Ce5Mg41 (I4/m): theory against experiment

### Volume
| source | value | notes |
|---|---|---|
| DFT (r2SCAN) | 24.55 Å³/atom | calculated |
| lab | 24.77 Å³/atom | diffraction |